Calculated properties

Compound & Symmetry & Case & experiment & Functional & Remark & Result \\
\hline
monoclinic Pt$_6$CdAg$_3$ & Pm & (010)-plane biaxial strain: +2.25% & - & PET-OMAD-S (machine-learned potential) & - & ΔE vs. the undeformed cell 15.06 meV atom⁻¹; average in-plane normal stress (+ tensile, − compressive) 6.798 GPa \\
tetragonal ordered Ta$_{1.5}$Nb$_{0.5}$Re & P4/mmm & - & - & LDA & - & average volume per atom 16.3 Å³/atom \\
wurtzite InP & P63mc & -2.4% uniaxial strain along [11-20] & unstrained InP (zincblende, F-43m): highest zone-centre phonon 308.2 cm⁻¹ (4.2 K, quoted from earlier work) & MACE-MPA-0 (machine-learned potential) & without LO-TO splitting & highest Γ-point phonon frequency 320 cm-1 \\
BiTlSe3 & R3m & - & - & rVV10 & - & E$_f$ -0.23 eV/atom \\
tetragonal LaZn$_3$Ge & I4mm & - & - & PBEsol & - & wavenumber of the lowest-lying optical phonon at the Brillouin zone centre (negative if imaginary) 75.60 cm-1; phonon resistivity ρ$_{ph}$ perpendicular to c at T = 300 K 19.39 μΩ cm; phonon contribution to the c-axis resistivity at 300 K 48.94 μΩ cm; electron-phonon coupling constant λ 0.295; mean free path l$_e$ of conduction electrons at 300 K 10.26 nm \\
orthorhombic ZrRuNiZn & Pmmm & - & - & PET-OMat-S (machine-learned potential) & - & E$_f$ -0.41 eV/atom \\
cubic ZrAuAl & F$\bar{4}$3m & - & - & rSCAN & - & hole eff. mass (directional harmonic avg.) 0.294 mₑ \\
Ge2S3 & C2/m & - & - & optB86b-vdW & - & E$_f$ -0.39 eV/atom \\
cubic LiVCoAl & F$\bar{4}$3m & (001)-plane biaxial strain: -2.4% & - & PBEsol & - & average volume per atom 11.3 Å³/atom \\
D019 Fe$_3$Ga & P6$_3$/mmc & ε = +1.6% along [0001], all other strain components zero & - & HSE06 & doubtful & ΔE vs. the undeformed cell 2.991 meV atom⁻¹; applied uniaxial stress (σ > 0 for tension) 4.229 GPa \\
TaNi2Ga & P4/mmm & - & - & r2SCAN & - & E$_f$ -0.30 eV/atom \\
CaAl2Se3S & Ccc2 & - & - & r2SCAN & - & hole eff. mass (directional harmonic avg.) 0.671 mₑ; ω$_{max}$(Γ) of the simulation cell 483.3 cm-1; alloy formation enthalpy from the Cccm parent compounds CaAl$_2$Se$_4$ and CaAl$_2$S$_4$ 7.593 meV atom⁻¹ \\
cubic CaPdAu$_4$ & F$\bar{4}$3m & - & - & PET-OMAD-S (machine-learned potential) & without LO-TO splitting & highest Γ-point phonon frequency 238 cm-1 \\
trigonal HfZrNbTe$_6$ & P3m1 & - & - & rVV10 & - & stiffness matrix element C33 44.44 GPa; stiffness matrix element C44 16.65 GPa; Poisson's ratio (Voigt–Reuss–Hill average) 0.231 \\
Be5Cu & F-43m & on the lattice of Be5Pd & - & PBEsol & - & calculated electronic band gap 0.00 eV \\
tetragonal InAl$_2$BN$_4$ & P$\bar{4}$2m & - & - & PBEsol & - & calculated electronic band gap 1.98 eV \\
HfNbPtS6 & P3m1 & on the lattice of HfTiPtS6 & - & HSE06 & - & calculated electronic band gap 0.00 eV \\
monoclinic Y$_2$PS & C2/m & - & - & r2SCAN & - & length of lattice vector a 6.863 angstrom; unit-cell parameter b 3.966 angstrom; c-axis length 6.883 angstrom; theoretical density 4.528 g/cm3; mean distance to the closest neighbouring atom 2.788 angstrom; average distance d$_{avg}$ from S to the 6 nearest atoms 2.841 angstrom \\
AlTiZnGa & Pmmm & - & - & HSEsol & - & calculated electronic band gap 0.00 eV \\
trigonal CaMgRh$_2$Ge$_2$ & P$\bar{3}$m1 & - & - & r2SCAN & - & length of lattice vector a 4.264 angstrom; c-axis length 6.943 angstrom; theoretical density 6.311 g/cm3; mean distance to the closest neighbouring atom 2.632 angstrom \\
AuCu4Ag & F-43m & on the lattice of AuCu4In & - & HSE06 & - & calculated electronic band gap 0.00 eV \\
tetragonal CuNb$_2$Sb$_3$ & P$\bar{4}$m2 & uniaxial strain ε = -0.75% along [001] & - & r2SCAN & - & length of lattice vector a 3.770 angstrom; c-axis length 8.346 angstrom; theoretical density 8.605 g/cm3; mean distance to the closest neighbouring atom 2.793 angstrom; shortest Nb–neighbor distance in the first coordination shell 2.857 angstrom; distance from niobium to the furthest atom in its first coordination sphere 2.990 angstrom \\
monoclinic ScInAl$_2$N$_4$ & C2/m & (100) plane strained biaxially by +1.6%, remaining dimensions unchanged & - & LDA & - & calculated electronic band gap 1.77 eV \\
tetragonal Pt$_3$Ni$_2$Au & P4/mmm & external pressure of 2.5 GPa & - & PBEsol+SOC & - & magnetic moment 0.30 μ_B/atom \\
cubic La$_4$InAgS$_8$ & F$\bar{4}$3m & - & - & r2SCAN & - & average volume per atom 28.8 Å³/atom \\
hexagonal ZrTiGe & P$\bar{6}$2m & - & - & r2SCAN & - & phonon resistivity ρ$_{ph}$ perpendicular to c at T = 300 K 85.60 μΩ cm; phonon contribution to the c-axis resistivity at 300 K 19.10 μΩ cm; electron-phonon coupling constant λ 0.206; mean free path l$_e$ of conduction electrons at 300 K 6.503 nm \\
trigonal Fe$_2$Co$_3$Si & P$\bar{3}$m1 & - & - & HSEsol & - & isotropic aggregate V$_S$ 4.042 km/s; θ$_D$ from elastic constants 601.4 K \\
triclinic Ag$_4$Sn$_2$Se$_3$STe$_2$ & P1 & - & - & HSE06 & - & average volume per atom 29.4 Å³/atom \\
CdCl2-type magnesium chloride & - & shear strain of +1.8% between the [1$\bar{1}$00] and [11$\bar{2}$0] directions & - & PBEsol+D3 & - & ΔE vs. the undeformed cell 0.577 meV atom⁻¹; shear stress 0.489 GPa \\
tetragonal RbCl$_2$ & I4/mmm & - & - & WC & without LO-TO splitting & highest Γ-point phonon frequency 358 cm-1 \\
InB3As4 & Cm & - & - & PBEsol & - & E$_f$ 0.19 eV/atom \\
tetragonal ZnLa$_2$N$_2$ & I4/mmm & - & - & r2SCAN & - & average volume per atom 18.1 Å³/atom \\